Calculated properties

We ran HSE06 hybrid DFT on strontium dicarbide (C2/c, #15) and found that its theoretical bandgap energy is 3.10 eV.
When SrInAlO4 (Cmcm) is calculated with r2SCAN meta-GGA, the theoretical bandgap energy is 2.71 eV.
When SVAP (P6₃/m, #176) is calculated with HSE06 hybrid DFT, the theoretical bandgap energy is 5.79 eV.
We ran HSE06 hybrid DFT on Sr₂MgIrO₆ (I4/m, #87) and found that its theoretical bandgap energy is 1.53 eV.
We ran HSE06 hybrid DFT on AcCuO₂ (R3̄m, #166) and found that its theoretical bandgap energy is 3.87 eV.
When CsLi₃Ti₂F₁₂ (P312, #149) (start: r²SCAN) is calculated with GW (G0W0 from r2SCAN), the theoretical bandgap energy is 10.16 eV.
In the lab, B2O3 (amorphous) shows an optical gap of 7.2 eV (UV absorption edge). We ran r2SCANh on B2O3 (P32) and found that its theoretical bandgap energy is 10.16 eV.
We ran r2SCAN meta-GGA on Y₂WN₄ (I4/mmm, #139) and found that its theoretical bandgap energy is 0.00 eV.
We ran r2SCAN meta-GGA on Hf₂CuSi₃ (P4̄m2, #115) and found that its theoretical bandgap energy is 0.00 eV.
When tetragonal copper manganese arsenide is calculated with HSE06 hybrid DFT, the theoretical bandgap energy is 0.00 eV.
We ran r2SCAN+rVV10 on Ga(CO₃)F (P6₃/m, #176) and found that its theoretical bandgap energy is 5.57 eV.
We ran r2SCAN meta-GGA on Li₃Mn₈Ga₅ (Pm3̄m, #221) and found that its theoretical bandgap energy is 0.00 eV.
We ran r2SCAN meta-GGA on Ba₃FeWN₅ (Pnma, #62) and found that its theoretical bandgap energy is 0.65 eV.
When GeSbAsSe₅ (Pna2₁, #33) is calculated with r2SCAN+rVV10, the theoretical bandgap energy is 0.65 eV.
We ran r2SCAN meta-GGA on ThZr₃Pt₄ (Pmma, #51) and found that its theoretical bandgap energy is 0.00 eV.
We ran HSE06 hybrid DFT on RbThTiS₄ (P4/nmm, #129) and found that its theoretical bandgap energy is 1.34 eV.
We ran GW (G0W0 from r2SCAN) on Na2Se2O7 (Fdd2) and found that its theoretical bandgap energy is 7.17 eV.
We ran r2SCAN meta-GGA on Cs₆LiTl₅Sn₇ (Cm, #8) and found that its theoretical bandgap energy is 1.10 eV.
We ran r2SCAN meta-GGA on Mg2MnRuN4 (P1) and found that its theoretical bandgap energy is 0.12 eV.
When ZrCrAs (Pnma, #62) is calculated with r2SCAN meta-GGA, the theoretical bandgap energy is 0.00 eV.
When Ca₃TiRh₄Sn₁₂ (P4₂/mcm, #132) is calculated with r2SCAN meta-GGA, the theoretical bandgap energy is 0.00 eV.
As measured, CsGeI3 (R3m) has a band gap of 1.6 eV. We ran r2SCAN meta-GGA on caesium germanium iodide (P2₁2₁2₁, #19) and found that its theoretical bandgap energy is 2.86 eV.
When Fe₂OsAl (P4/nmm, #129) is calculated with r2SCAN meta-GGA, the theoretical bandgap energy is 0.00 eV.
In the lab, Cu2SiS3 (phase not stated) shows a band gap of 2.56 eV. When Cu2SiS3 (Imm2) is calculated with r2SCAN meta-GGA, the theoretical bandgap energy is 0.41 eV.